First-principles data

Calculations on rock-salt rubidium chloride with DFT (r2SCAN) yield a mean atomic volume of 36.1 Å^3/atom. Measurements on it find a volume of 35.63 Å³/atom (diffraction). Calculations on LiHg2BSe4 (I-4) (+3% biaxial strain in the (001) plane) with DFT-PBEsol yield a mean atomic volume of 23.0 Å^3/atom. Calculations on SrCo2O3 (Cmmm) with DFT-PBEsol yield a mean atomic volume of 12.6 Å^3/atom. Calculations on MgY2SnN4 (I-42m) with DFT (r2SCAN) yield a mean atomic volume of 16.2 Å^3/atom. With BLYP, we obtain for Mg2Na2PSb (#99) a mean atomic volume of 25.6 Å^3/atom. Calculations on 2H-carborundum (#186) (+0.5% strain applied along the [11-20] axis) with PET-MAD-S 1.6 (machine-learned potential) yield a mean atomic volume of 10.4 Å^3/atom. In experiments on unstrained SiC (P63mc), the volume is 10.34 Å³/atom (diffraction). With PET-OMAD-S (machine-learned potential), we obtain for SnGe2C (#160) (biaxially strained by +1% in the (0001) plane) a mean atomic volume of 19.4 Å^3/atom. Calculations on Cd2SbAsBr2 (#6) with r²SCAN+D3(BJ) yield a mean atomic volume of 30.8 Å^3/atom. With MACE-MPA-0 (machine-learned potential), we obtain for ZnAu3Hf2 (#99) a mean atomic volume of 18.4 Å^3/atom. With DFT (r2SCAN), we obtain for InRhHf4 (#123) a mean atomic volume of 20.4 Å^3/atom. Calculations on Hg3S2Se (#15) with PET-OMat-S (machine-learned potential) yield a mean atomic volume of 30.3 Å^3/atom. With BEEF-vdW, we obtain for IrRu5Nb2 (#38) a mean atomic volume of 15.0 Å^3/atom.